rhombohedral titanium indium fluoride (TiInF₆) (space group R-3m, #166) / SevenNet-l3i5 (machine-learned potential) / cell volume per atom 13.2 Å3/atom
rhombohedral Kr (space group R-3m, #166) / MACE-MPA-0+D3(BJ) (machine-learned potential) / cell volume per atom 50.0 Å3/atom
trigonal cesium uranium iodide (Cs₂UI₆) (space group P-3m1, #164) / r2SCAN meta-GGA / cell volume per atom 48.0 Å3/atom
tetragonal intermetallic TiNi₂Pt (space group P4/mmm, #123), +1.5% biaxial strain in the (001) plane / PET-MAD-S 1.6 (machine-learned potential) / cell volume per atom 12.9 Å3/atom
trigonal CGe₁₃Si₂ (space group P3m1, #156) / GFN1-xTB (tight binding) / cell volume per atom 22.6 Å3/atom
hexagonal TiClI₃ (space group P6₃mc, #186) / PET-OMAD-S+D3(BJ) (machine-learned potential) / cell volume per atom 35.6 Å3/atom
monoclinic ordered Al₀.₂₅Ga₀.₇₅SCl (space group Cm, #8) / r2SCAN+D3(BJ) / cell volume per atom 23.6 Å3/atom
orthorhombic hafnium chromium silicide (Hf₂CrSi₆) (space group C222, #21) / BEEF-vdW / cell volume per atom 14.8 Å3/atom
IrFeZn6 (space group Pmm2) / optPBE-vdW (remark: not the ground state) / cell volume per atom 14.1 Å3/atom
monoclinic ruthenium nickel silicide (Ru₅NiSi₆) (space group C2/m, #12) / MACE-MPA-0 (machine-learned potential) / cell volume per atom 12.4 Å3/atom
trigonal intermetallic Y₂Pt₃PdAl₂ (space group P3m1, #156) / r2SCAN meta-GGA / cell volume per atom 18.7 Å3/atom
Mn6IrCo (space group P4/mmm) / r2SCAN meta-GGA / cell volume per atom 10.9 Å3/atom
trigonal ordered NaTaSe₁.₅S₀.₅ (space group P3m1, #156), -1% biaxial strain in the (0001) plane / r2SCAN meta-GGA / cell volume per atom 19.2 Å3/atom
tetragonal intermetallic Ag₆CdAl (space group P4/mmm, #123) / PET-OMat-S (machine-learned potential) / cell volume per atom 17.8 Å3/atom
orthorhombic lead tin telluride (PbSn₂Te₃) (space group Immm, #71) / SevenNet-0 (machine-learned potential) / cell volume per atom 33.8 Å3/atom
monoclinic ordered NbMo₀.₅W₀.₅Se₄ (space group Pm, #6), -2% biaxial strain in the (001) plane / GFN1-xTB (tight binding) (remark: doubtful: it relaxed to a cell whose proportions differ from the given one's by over 8%) / cell volume per atom 17.8 Å3/atom
monoclinic intermetallic Co₄NiCu₅ (space group Cm, #8), +1.2% biaxial strain in the (100) plane / DFT (PBEsol) / cell volume per atom 11.0 Å3/atom
hexagonal hafnium telluride (HfTe) (space group P-6m2, #187) / SCAN / cell volume per atom 22.8 Å3/atom
tetragonal intermetallic Nb₂VMo (space group P4/mmm, #123) / r2SCAN meta-GGA / cell volume per atom 16.2 Å3/atom
cubic Sc₆MnGeN (space group F-43m, #216) / DFT (PBEsol) / cell volume per atom 18.3 Å3/atom
orthorhombic zirconium cobalt germanide (Zr₃Co₄Ge₄) (space group Immm, #71) / r2SCAN meta-GGA / cell volume per atom 14.8 Å3/atom
NbNi4 (space group R-3m) / DFT (PBEsol) / cell volume per atom 12.0 Å3/atom
tetragonal iron iridium cobalt silicide (Fe₄IrCoSi₂) (space group P-4m2, #115) / HSE06 hybrid DFT / cell volume per atom 11.9 Å3/atom
tetragonal Ca₂HFBr₂ (space group P-4m2, #115) / PET-MAD-S 1.6 (machine-learned potential) (remark: doubtful: it relaxed to a cell whose proportions differ from the given one's by over 8%) / cell volume per atom 20.1 Å3/atom
tetragonal intermetallic NbPd₃Zn₂ (space group P4/mmm, #123) / DFT (PBEsol) / cell volume per atom 14.4 Å3/atom
Sb2S7 (space group P-1), -1% biaxial strain in the (001) plane / rev-vdW-DF2 / cell volume per atom 25.4 Å3/atom
tetragonal calcium molybdenum oxide (CaMoO₃) (space group I4/mcm, #140) / r2SCAN meta-GGA / cell volume per atom 11.9 Å3/atom; vs observed: CaMoO3 (Pnma): volume = 11.84 Å³/atom (diffraction)
tetragonal intermetallic TaRu (space group P4/mmm, #123), +0.5% biaxial strain in the (100) plane / TPSS / cell volume per atom 15.8 Å3/atom; vs observed: unstrained TaRu (P4/mmm): volume = 15.37 Å³/atom (diffraction)
bcc Fe (space group Im-3m, #229), +3% biaxial strain in the (110) plane / DFT-LDA / cell volume per atom 10.9 Å3/atom; vs observed: unstrained Fe (Im-3m): volume = 11.64 Å³/atom (10 K, diffraction)
tetragonal intermetallic TaV₅Rh₂ (space group P-4m2, #115) / BEEF-vdW / cell volume per atom 14.3 Å3/atom
rhombohedral tungsten boride (WB₂) (space group R-3m, #166) / HSE03 / cell volume per atom 9.5 Å3/atom; vs observed: WB2 (P6/mmm): volume = 8.03 Å³/atom (diffraction)
rhombohedral nickel cobalt hafnium oxide (NiCo₂HfO₆) (space group R3, #146) / DFT (PBEsol) / cell volume per atom 9.5 Å3/atom